Computed values

## thortveitite-type manganese pyrophosphate
RPBE results
remark: of the electrons alone, at long wavelengths
refractive index: 1.83
optical anisotropy Δn: 0.0494
observed: refractive index 1.695 (at 589 nm)

## rocksalt potassium fluoride
vdW-DF3-opt2 results
computed bandgap energy: 6.09 eV
observed: band gap 10.9 eV

## BaMn2P2 [I4/mmm, tetragonal]
r2SCAN+D3 results
average volume per atom: 20.9 A^3/atom
observed: volume 21.29 Å³/atom (diffraction)

## chalcopyrite ZnSnP2 [I-42d]
r2SCAN+rVV10, corrected for spin-orbit coupling results
ΔHf: -0.26 eV per atom
observed: formation enthalpy -86.6 kJ/mol, or -0.224 eV/atom

## WOCl4 [I4]
PBE0 results
ΔHf: -1.22 eV per atom
observed: formation enthalpy -671 kJ/mol (298 K)

## filled skutterudite CeRu4Sb12
HSEsol results
ΔHf: -0.52 eV per atom

## Co2TiGa [Fm-3m]
r2SCAN0 results
average volume per atom: 12.8 A^3/atom
observed: volume 12.47 Å³/atom (diffraction)

## LuNiSi3 [Cmmm, orthorhombic]
r2SCANh results
ΔHf: -0.69 eV per atom